DFT results

HLE17 predicts that orthorhombic FeLaO<sub>3</sub> (Pnma) (structure optimized with r2SCAN+U) has a calculated smallest direct gap of 1.77 eV.
Experimentally, Mg3P2O8 (P21/c) has a volume of 12.18 Å³/atom (diffraction). r2SCANh gives farringtonite (Mg<sub>3</sub>P<sub>2</sub>O<sub>8</sub>) a mean atomic volume of 12.1 Å^3/atom.
DFT (LDA) gives Tl2O (R-3m) a calculated bandgap energy of 0.35 eV.
r2SCAN, corrected for spin-orbit coupling predicts that Cs<sub>2</sub>W<sub>3</sub>O<sub>12</sub>Te (P6<sub>3</sub>) has a calculated bandgap energy of 2.98 eV.
Experimentally, PtFe3 (Pm-3m) has a volume of 12.97 Å³/atom (diffraction). revTPSS predicts that L12-ordered PtFe<sub>3</sub> has a mean atomic volume of 12.5 Å^3/atom.
Experiment gives Mg2SiO4 (Pnma) a band gap of 8.7 eV (forsterite, 300 K, normal-incidence specular reflectance). r2SCAN0 predicts that forsterite (Mg2SiO4) (Pnma) (on the r2SCAN structure) has a calculated bandgap energy of 7.91 eV.
PBE+D3 gives Hg<sub>3</sub>Cs<sub>2</sub>I<sub>8</sub> (Cm) a unit-cell edge length a of 7.367 angstrom, a b-axis lattice constant of 21.931 angstrom, a lattice parameter c of 7.662 angstrom and a β of 110.02 deg.
r2SCANh gives orthorhombic GaLaO<sub>3</sub> a polycrystalline shear modulus G of 92.3 GPa, a Young's modulus of a randomly oriented polycrystal of 238 GPa, a ν<sub>iso</sub> of 0.287, an elastic stiffness coefficient c<sub>11</sub> of 301 GPa, an elastic stiffness coefficient c<sub>12</sub> of 110 GPa and an elastic stiffness coefficient c<sub>13</sub> of 116 GPa.
optB86b-vdW gives Al<sub>3</sub>Pd<sub>2</sub>Sm (P6/mmm) a v<sub>L</sub> of 5.39 km s⁻¹, a S-wave velocity V<sub>S</sub> of 3.01 km s⁻¹ and a Debye characteristic temperature of 381 K.
DFT-PBEsol predicts that chalcopyrite MnGeAs<sub>2</sub> has a calculated smallest direct gap of 0.65 eV.
r2SCAN+D3 predicts that double perovskite NbAlCa<sub>2</sub>O<sub>6</sub> has an ε<sub>inf</sub> of 4.24.
AM05 predicts that brownmillerite Co<sub>2</sub>Sr<sub>2</sub>O<sub>5</sub> (Ima2) has a net spin moment of 0.05 μ_B/atom.
rev-vdW-DF2 gives K<sub>2</sub>B<sub>4</sub>O<sub>7</sub> (P-1) a unit-cell edge length a of 6.502 angstrom, a b-axis lattice constant of 9.576 angstrom, a lattice parameter c of 10.416 angstrom, an interaxial angle alpha of 89.42 deg, a β of 77.24 deg and an interaxial angle gamma of 78.74 deg.
When EuIr2Si2 (I4/mmm) is measured, the Debye temperature is 270 K (single crystal, calorimetric, low-temperature specific heat). revPBE gives EuIr2Si2 (I4/mmm) a v<sub>L</sub> of 4.78 km s⁻¹, a S-wave velocity V<sub>S</sub> of 2.89 km s⁻¹ and a Debye characteristic temperature of 365 K.
When PdH (Fm-3m) is measured, the volume is 8.12 Å³/atom (diffraction). LAK gives PdH (Fm-3m) a mean atomic volume of 9.2 Å^3/atom.
revPBE gives Ba6BiB3S12 (P21/c) (remark: it relaxed far from the starting structure) a formation energy of -1.38 eV atom⁻¹.